Al2Ti5C3 MAX phase, uniaxial [11-20] strain of +1% by DFT-HSE06 => atomic volume 13.1 Å³/atom
CsCl-type RhZr by DFT-PBEsol => crystal density 9.351 g/cm³, mean nearest-neighbour distance 2.819 angstrom, unit-cell parameter a 3.255 angstrom, average Zr-site bond length (8 nearest neighbors) 2.819 angstrom [experiment: a = 3.295 Å (diffraction)]